Simulation summary

HSE predicts that BaMgO$_{2}$ (space group Pmma) has a calculated band gap of 0.67 eV.

GGA-PBEsol gives layered perovskite O$_{4}$Sr$_{2}$V (biaxial ε$_{∥}$ = +1.6%, (100) plane) a calculated band gap of 0.00 eV. In the lab, O4Sr2V (I4/mmm) shows a band gap of 0.2 eV (film, optical conductivity).